{"formula": "Li₆Ba₈Mg₂NF₂₃", "sg": "I4/mmm", "xc": "G₀W₀@r²SCAN", "theoretical G₀W₀ gap [eV]": 5.11}
{"formula": "Tm4Y3P3S6", "sg": "P31m", "case": "against: TiO2", "xc": "G₀W₀@r²SCAN", "remark": "4f levels left out", "theoretical G₀W₀ gap [eV]": 1.44}
{"formula": "ordered In₀.₅Ga₀.₅N", "sg": "I4̄2d", "xc": "G₀W₀@r²SCAN", "theoretical G₀W₀ gap [eV]": 1.54, "expt.": "In0.5Ga0.5N (alloy, wurtzite, P63mc): band gap 1.75 eV (film, 295 K, optical absorption)"}
{"formula": "LiAgF₄", "sg": "Cmc2₁", "xc": "G₀W₀@r²SCAN", "theoretical G₀W₀ gap [eV]": 4.77}
{"formula": "CsLiO", "sg": "P2₁/c", "xc": "G₀W₀@r²SCAN", "theoretical G₀W₀ gap [eV]": 4.54}
{"formula": "disodium sulfate (Na₂SO₄)", "sg": "Fddd", "xc": "G₀W₀@r²SCAN", "theoretical G₀W₀ gap [eV]": 9.34}
{"formula": "RbLi₂Sc₃O₆", "sg": "P3̄m1", "xc": "G₀W₀@r²SCAN", "theoretical G₀W₀ gap [eV]": 5.96}
{"formula": "Cs₆Li₅AlAs₂Te₂S₂", "sg": "Pccm", "xc": "G₀W₀@r²SCAN", "theoretical G₀W₀ gap [eV]": 2.94}
{"formula": "Sr₄Hf₃Si(BO₃)₈", "sg": "R3̄", "xc": "G₀W₀@r²SCAN", "theoretical G₀W₀ gap [eV]": 8.10}
{"formula": "Cs₆Li₅AlAs₂Te₂Se₂", "sg": "Pma2", "xc": "G₀W₀@r²SCAN", "theoretical G₀W₀ gap [eV]": 2.55}
{"formula": "ordered Cd₀.₁₂₅Zn₀.₈₇₅P₂", "sg": "C2", "xc": "G₀W₀@r²SCAN", "theoretical G₀W₀ gap [eV]": 2.08}
{"formula": "ordered Hf₀.₂₅Ti₀.₇₅O₂", "sg": "P1̄", "xc": "G₀W₀@r²SCAN", "theoretical G₀W₀ gap [eV]": 4.05}